Calculated properties

At the PBE level, Ti2TaNbN4 (P2/m) (at 12 GPa) shows an atomic volume of 10 Å3/atom. In experiments on Rb2Se (Fm-3m), the volume is 42.97 Å³/atom (diffraction). According to PBEsol, antifluorite Rb2Se has an atomic volume of 42 Å3/atom.